Crystal  Symmetry  Case  Theory  Result  measured
tetragonal Cu<sub>2</sub>Ni  I4/mmm, no. 139  +1.6% equibiaxial strain in (001)  DFT (PBE)  cell volume per atom 11.6 Å3/atom  -
Pb3S2Se  P-3m1  -2% biaxial strain in the (0001) plane  PET-OMat-S (machine-learned potential)  E<sub>strain</sub> 4.532 meV atom⁻¹; direction-averaged in-plane stress σ<sub>ip</sub> (positive for tension) -1.307 GPa  -
trigonal YAuO<sub>2</sub>  P3m1, no. 156  -  DFT (PBEsol)  mass density 8.274 g/cc; average nearest-neighbor distance ⟨d<sub>NN</sub>⟩ 2.293 angstrom; cell length a 3.991 angstrom; lattice parameter c 4.624 angstrom; average Y-site bond length (4 nearest neighbors) 2.308 angstrom  -
Pb2ZrTiO6  Pmm2  -  DFT (PBE)  E<sub>form</sub> -2.41 eV/atom  -
β-HgCu<sub>2</sub>I<sub>4</sub>  I-42m, no. 121  +1.2% axial strain in the [110] direction  DFT-LDA  calculated E<sub>g</sub> (direct) 0.291 eV  HgCu2I4 (I-42m): band gap 1.96 eV (film, optical measurement)
monoclinic ordered MgS<sub>0.75</sub>Te<sub>0.25</sub>  Pm, no. 6  +0.75% axial strain in the [010] direction  DFT (PBEsol)  E<sub>strain</sub> 0.189 meV atom⁻¹; uniaxial normal stress (compression negative) 0.324 GPa  -
monoclinic Pd<sub>5</sub>Pt<sub>3</sub>Si<sub>8</sub>  Pm, no. 6  +1.2% shear deformation between [001] and [010]  r2SCAN meta-GGA  calculated band-gap energy 0.00 eV  -
tetragonal SnSi<sub>2</sub>  I-4m2, no. 119  -  DFT (PBE)  bulk elastic modulus 65 GPa  -
NiAs-type MgTe  P6<sub>3</sub>/mmc, no. 194  -  r2SCAN meta-GGA  cell volume per atom 26.3 Å3/atom  MgTe (P63mc): volume 33.00 Å³/atom (diffraction)
MgO  -  -1.2% equibiaxial strain in (111)  rigid-ion Morse (force field)  cell volume per atom 9.4 Å3/atom  unstrained MgO (Fm-3m): volume 9.35 Å³/atom (300 K, diffraction)
orthorhombic AlCuAuPt  Pmmm, no. 47  at p = 9 GPa  DFT (PBE)  calculated band-gap energy 0.00 eV  -
Hf2Ti2AlN3  P-3m1  -0.75% biaxial strain in the (0001) plane  PET-MAD-S 1.6 (machine-learned potential)  cell volume per atom 12.4 Å3/atom  -